First-principles data

Compound; Symmetry; Method; Remark; Result; measured
BiSbCl6; P21; r2SCAN+D4; -; "calculated density 4.06 g/cm3; formation energy ΔE_cp relative to the most competing phases 11 meV atom⁻¹"; -
TaSiI4Cl4; Pm; HSE06; -; calculated minimum direct band gap 2.27 eV; -
FeCoOsSi; F-43m; r2SCAN; -; E_f -0.28 eV/atom; -
Sr3BiN; Pm-3m; HSE06; -; E_f -0.94 eV/atom; -
ThPdGe; P63mc; r2SCAN; -; net spin moment 0.00 μB per atom; -
Mn5Pt3Sb4; P-43m; PBE; -; E_f -0.22 eV/atom; -
InTaO3; Pm-3m; r2SCAN; -; calculated E_g 0.00 eV; -
Ag2SeCl6; R-3; rev-vdW-DF2; -; "calculated density 3.96 g/cm3; formation energy ΔE_cp relative to the most competing phases 10 meV atom⁻¹"; -
cesium calcium chloride (CsCaCl3); Cmcm; PBE; -; net spin moment 0.00 μB per atom; -
Al7Se10; R32; a learned potential, harmonic, on a structure that the potential relaxed and DFT didn't; -; "minimum optical mode frequency at Γ from a machine-learning force field (MLFF, imaginary modes negative) 46 cm^-1; MLIP highest zone-center phonon frequency without the non-analytical correction 455 cm^-1; phonon ω_min over cell-doubling q (ML potential, < 0 if imaginary) 32 cm^-1; largest imaginary phonon frequency from a machine-learning potential (given as negative, 0 if none) 0 cm^-1; maximum phonon frequency (machine-learning potential) 456 cm^-1; average phonon frequency from a machine-learning interatomic potential 216 cm^-1"; -
CoSI; F-43m; HSE06; -; calculated minimum direct band gap 1.91 eV; -
matlockite-type barium fluorobromide; -; PBE; -; E_f -3.12 eV/atom; -
lutetium pyrosilicate (Lu2Si2O7); C2/m; r2SCAN; -; "calculated density 6.20 g/cm3; formation energy ΔE_cp relative to the most competing phases -27 meV atom⁻¹; cohesive energy of the solid 6.89 eV/atom"; density 6.23 g/cm³ (thortveitite type, monoclinic)
Y2CBr2; P-3m1; r2SCAN+rVV10; -; net spin moment 0.00 μB per atom; -
Ag2CrO2; P-3m1; PBEsol+DMFT at 600 K, paramagnetic; -; "DMFT quasiparticle mass enhancement m*/m_b 2.2; DMFT-calculated electronic heat capacity coefficient per f.u. 33.4 mJ/(mol K²); largest instantaneous local magnetic moment along one axis from DMFT 3.04 Bohr magnetons; largest PM-state long-lived site magnetic moment along one axis calculated with DMFT 2.9 Bohr magnetons; E_g (DMFT, paramagnetic) 0.0 eV"; -
Si2H5Cl3; P1; r2SCAN+D4; -; E_f -0.57 eV/atom; -
K3TiCl6; P21/c; r2SCAN+U+rVV10; the magnetic order is undecided; "maximum local moment m_max 0.83 Bohr magnetons; magnetization 0.04 T; min(E_non-FM) − E_FM 0.0 meV per magnetic atom"; -
Ni2AsO6; P312; r2SCAN; -; atomic volume 9.2 Å³/atom; -
FeCo2B; Cmcm; PBE; -; net spin moment 1.17 μB per atom; -
sodium triniobate (NaNb3O8); Pm-3m; r2SCAN; -; calculated minimum direct band gap 1.05 eV; -
chromium potassium sulfate (KCr(SO4)2); P-3; r2SCAN+U fit to orders, Monte Carlo; -; Curie temperature T_C by total-energy mapping 4 K; -
ScNiSi3; Cmmm; r2SCAN; -; B_0 135 GPa; -
Re6OsPd; P-6m2; r2SCAN; -; atomic volume 14.5 Å³/atom; -
HgSi2O5; P1; r2SCANh; -; "calculated minimum direct band gap 5.19 eV; calculated density 4.11 g/cm3; formation energy ΔE_cp relative to the most competing phases 53 meV atom⁻¹"; -
Mn2BiSb; P-3m1; r2SCAN; -; calculated E_g 0.00 eV; -
YThFe4; F-43m; r2SCAN; -; net spin moment 1.24 μB per atom; -
arsenic trioxide (As2O3); Fdd2; r2SCAN+D4; -; calculated density 3.69 g/cm3; As2O3 (arsenolite, Fd-3m): density 3.8 g/cm³
LaCuGa3; I4mm; r2SCAN; -; atomic volume 19.1 Å³/atom; volume 19.17 Å³/atom (293 K, diffraction)
SrHgSn; P63/mmc; r2SCAN+rVV10; -; net spin moment 0.00 μB per atom; -
Cs4NiPtSb4; C2/m; HSE06; -; calculated E_g 1.31 eV; -
RbCuMnTe2; Cmme; r2SCAN+rVV10; -; "calculated density 5.44 g/cm3; formation energy ΔE_cp relative to the most competing phases -7 meV atom⁻¹; cohesive energy of the solid 3.41 eV/atom"; -
LuYO2I2; R3m; DD-r2SCANH with spin-orbit coupling; -; calculated E_g 3.48 eV; -